Calculated properties

| formula | space group | case | measured | theory | remark | result |
|---|---|---|---|---|---|---|
| rhombohedral CsSbF6 | R-3, rhombohedral | - | volume 18.62 Å³/atom (diffraction) | SevenNet-l3i5 (machine-learned potential) | - | cell volume per atom 19.7 A^3/atom |
| zincblende GaBi | - | - | - | PW91 | - | D(E) averaged from about 0.2 eV below to about 0.2 eV above E_F 0.104 states/eV per atom |
| orthorhombic GeSi3O8 | Cmmm, orthorhombic | - | - | PET-OMAD-S (machine-learned potential) | - | cell volume per atom 8.2 A^3/atom |
| orthorhombic CaPtCdSn | Amm2, orthorhombic | - | - | GGA-PBEsol | - | cell volume per atom 21.9 A^3/atom |
| rutile-type ZrO2 | - | - | ZrO2 (monoclinic, P21/c): shear modulus 96.3 GPa (polycrystal, 298 K); ZrO2 (phase not stated): Young's modulus 200 GPa (structural ceramic) | RPBE | - | Hill-averaged shear modulus G_H 90.71 GPa; Young's modulus E in the Hill approximation 233.6 GPa; elastic constant C11 227.2 GPa; elastic constant C12 151.2 GPa; elastic constant C13 128.5 GPa |
| orthorhombic BaSrRu2O6 | Amm2, orthorhombic | - | - | GGA-PBE | doubtful | magnetic moment per atom 0.10 Bohr magnetons per atom |
| MgO | - | - | volume 9.35 Å³/atom (300 K, diffraction) | GGA-PBE | - | cell volume per atom 9.8 A^3/atom |
| tetragonal Pb2SeTe | P4/mmm, tetragonal | +0.75% uniaxial strain along [110] | - | GGA-PBE | - | lowest zone-centre optic mode frequency (negative when imaginary) -49.38 cm^-1 |
| trigonal In3NPAs | P3m1, trigonal | - | - | PET-OMAD-S (machine-learned potential) | - | cell volume per atom 22.8 A^3/atom |
| trigonal SnZrWSe6 | P3m1, trigonal | - | - | rev-vdW-DF2 | - | ΔH_f -0.59 eV/atom |
| tetragonal InSe | I4/mcm, tetragonal | - | - | MACE-MPA-0 (machine-learned potential) | - | lowest zone-centre optic mode frequency (negative when imaginary) -32.35 cm^-1 |
| 4H-SiC | - | -1% biaxial strain in the (0001) plane | unstrained SiC (24-layer polytype, R3m): volume 10.37 Å³/atom (diffraction) | PET-OMAD-S (machine-learned potential) | - | cell volume per atom 10.2 A^3/atom |